{"compound": "hcp Rh", "space_group": "P63/mmc", "method": "GFN1-xTB (tight binding)", "volume [A^3/atom]": 14.4, "measured": "Rh (Fm-3m): volume = 13.75 Å³/atom (diffraction)"}
{"compound": "ordered Si0.5Ge0.3Sn0.2", "space_group": "R3m", "method": "PET-OMAD-S (machine-learned potential)", "frequency of the lowest Γ-point optical mode (negative values denote imaginary frequencies) [cm-1]": 31.43}
{"compound": "NiAs-type chromium monotelluride", "space_group": "P63/mmc", "system": "(11-20) in-plane biaxial strain of +2.4%, no out-of-plane cell relaxation", "method": "GGA-PBEsol", "mean density of states in a window of roughly ±0.2 eV centred on EF [states/eV per atom]": 0.670, "spin polarization near EF [%]": 37.73, "maximum atom-resolved spin moment [μ_B]": 3.202, "ΔE vs. the undeformed cell [meV per atom]": 5.283, "direction-averaged in-plane stress σip (positive for tension) [GPa]": 2.113, "measured": "unstrained CrTe (NiAs type, P63/mmc): ordered moment = 2.45 μB (for Cr)"}
{"compound": "Ni2In-type Cu2In", "system": "6 GPa", "method": "GGA-PBE", "volume [A^3/atom]": 14.7}
{"compound": "tungsten mononitride", "space_group": "P63mc", "method": "PET-OMAD-S (machine-learned potential)", "volume [A^3/atom]": 11.5, "measured": "WN (P-6m2): volume = 10.23 Å³/atom (diffraction)"}
{"compound": "ordered Sn0.2Si0.8C", "space_group": "R3m", "system": "uniaxial strain ∥ [0001]: +0.8%", "method": "GFN1-xTB (tight binding)", "electron effective mass m* [m_0]": 0.63}
{"compound": "lithium arsenide", "space_group": "P6/mmm", "method": "GGA-PBEsol", "volume [A^3/atom]": 21.3, "measured": "Li3As (P63/mmc): volume = 16.27 Å³/atom (diffraction)"}
{"compound": "ordered W0.5Mo0.5SeTe", "space_group": "P-6m2", "method": "LDA", "electron effective mass m* [m_0]": 0.70}
{"compound": "rock salt calcium sulfide", "space_group": "Fm-3m", "method": "GGA-PBEsol", "remark": "without LO-TO splitting", "highest-frequency Γ mode without LO–TO splitting [cm-1]": 230, "measured": "highest zone-centre phonon = 229 cm⁻¹ (single crystal, infrared reflection)"}
{"compound": "Cd1 S5 Se1 Zn5", "space_group": "P3m1", "method": "revPBE+D3(BJ)", "formation energy [eV/atom]": -0.83}
{"compound": "Cd4SSe2Te", "space_group": "Pmm2", "system": "+1% uniaxial strain along [010]", "method": "GGA-PBEsol", "cell parameter a [Å]": 4.344, "length of lattice vector b [Å]": 4.387, "unit-cell parameter c [Å]": 12.09, "density ρ [g/cm^3]": 5.529, "avg. NN distance rNN [Å]": 2.629, "minimum first-shell distance around Se [Å]": 2.640}
{"compound": "silica", "space_group": "P6222", "system": "+2.25% shear, axes [1-100] and [11-20]", "method": "PBE+D3(BJ)", "theoretical minimum direct energy gap [eV]": 5.824, "measured": "unstrained SiO2 (P42/mnm): optical gap = 8.75 eV (single crystal, 290 K, optical absorption threshold)"}
{"compound": "molybdenum trichloride", "system": "nanosheet, both in-plane lattice constants changed by +1.2%", "method": "GGA-PBE", "ionization potential [eV]": 5.35}
{"compound": "Co1 Cr1 O4 Zn1", "space_group": "Imma", "method": "PBE+U", "cell parameter a [Å]": 5.863, "length of lattice vector b [Å]": 5.899, "unit-cell parameter c [Å]": 8.315}
{"compound": "Hf1 O8 Ti2 V1", "space_group": "Cmmm", "system": "uniaxial strain ∥ [100]: -1.6%", "method": "vdW-DF-C09", "maximum atom-resolved spin moment [μ_B]": 0.829}
{"compound": "Al1 B1 N2", "space_group": "P3m1", "method": "r²SCAN", "theoretical minimum direct energy gap [eV]": 5.473}